DFT (r2SCAN) gives Ta$_{2}$NbRu$_{2}$Cu (P4mm) an atomic volume of 15.6 Å3/atom. DFT (r2SCAN) gives Cr2PdNi3P3 (Amm2) an atomic volume of 12.0 Å3/atom. DFT-PBEsol gives barium aluminate (C2) ([001] axis strained uniaxially by -3.6%) an atomic volume of 14.6 Å3/atom. In the lab, unstrained BaAl2O4 (P6322) shows a volume of 14.88 Å³/atom (diffraction). hybrid DFT (HSE06) predicts that PtPd$_{2}$Au (P4/mmm) has an atomic volume of 15.6 Å3/atom.